crystal & symmetry & system & method & mean atomic volume [A^3/atom] & observed \\
\hline
MgHg$_5$SeTe$_5$ & P3m1 & - & LDA & 33.0 & - \\
AgGeBi2Te4 & P2/m & at 2 GPa & PET-MAD-S 1.6 (machine-learned potential) & 28.8 & - \\
MgAl2PbO6 & P-3m1 & - & r2SCAN+D3(BJ) & 11.3 & - \\
cerium copper silicide (CeCu2Si2) & I4/mmm, #139 & - & PBEsol & 15.8 & volume 16.59 Å³/atom (198 K, diffraction) \\
LuCuCoP$_2$ & I-4m2 & - & WC & 13.6 & - \\
ZrCoGe & Pnma & -0.5% biaxial strain in the (001) plane & HSE06 & 15.1 & - \\
Y3CuSe6 & P-1 & - & r2SCAN & 25.3 & - \\
NiSi & Pmmn & - & PBEsol & 11.3 & NiSi (Pnma): volume 12.09 Å³/atom (diffraction) \\
CrMn2Co & Fm-3m & - & MEAM (force field) & 11.8 & - \\
Rh2CoSi & I4/mmm & - & PBEsol & 12.3 & - \\
sodium tungsten bromide (Na2WBr6) & Fm-3m, #225 & - & LDA & 26.7 & - \\
ordered Hf$_{0.5}$Zr$_{0.5}$Al$_2$ & F-43m & - & LDA & 16.8 & - \\
Hf$_4$BP$_3$ & Pm-3m & - & revTPSS & 16.7 & - \\
YbI$_2$ & Pnma & - & r2SCAN & 38.5 & - \\
CdHg$_2$S$_2$Se & R3m & (0001) plane strained biaxially by -2.25% & HSE06 & 26.3 & - \\
Ba$_3$BiO & Pm-3m & (111) plane strained biaxially by +2% & WC & 31.9 & - \\
Cu3BrI2 & Imm2 & - & r2SCAN & 25.7 & - \\
CoNiSi & Pnma & 10 GPa & PBEsol & 10.0 & - \\
tetragonal CHN & - & 1 GPa & HSE06+D3 & 12.3 & - \\
Ce$_2$GeCl$_2$ & P-3m1 & 2 GPa & r2SCAN+D3(BJ) & 26.4 & - \\
CaCoSb$_2$ & P4/nmm & 2 GPa & MACE-MPA-0 (machine-learned potential) & 22.8 & - \\
ordered Mg$_{0.75}$Zn$_{0.25}$O & R-3m & - & r2SCAN & 9.4 & - \\
Mn$_2$W$_7$ & P-3m1 & - & optPBE-vdW & 15.3 & - \\
antifluorite Rb$_2$O & - & 0.5 GPa & optB88-vdW & 25.5 & Rb2O (Fm-3m) at ambient pressure: volume 25.52 Å³/atom (diffraction) \\
SrCaMg4O6 & C2/m & - & r2SCAN & 11.8 & - \\
α-B$_2$O$_3$ & P3$_1$21 & ε_[0001] = -3%, uniaxial & MACE-MPA-0 (machine-learned potential) & 9.9 & unstrained B2O3 (P3121): volume 9.05 Å³/atom (diffraction) \\
cementite-type Cr$_3$C & - & - & r2SCAN+rVV10 & 9.5 & - \\
Cu3Au-type TiIr$_3$ & - & 2 GPa & LDA & 13.8 & TiIr3 (Pm-3m) at ambient pressure: volume 14.21 Å³/atom (diffraction) \\
F & I4/m & - & r2SCAN+D3(BJ) & 14.4 & - \\
Hg$_7$S$_2$Te$_5$ & R3m & 1 GPa & PET-OMAD-S (machine-learned potential) & 31.2 & - \\
ordered BaAu$_3$Si$_{0.5}$Ge$_{0.5}$ & P4mm & 8 GPa & PET-OMat-S (machine-learned potential) & 21.5 & - \\
SnCd$_4$Se$_4$Te & R3m & (0001) plane strained biaxially by +1.6% & PBEsol & 24.3 & - \\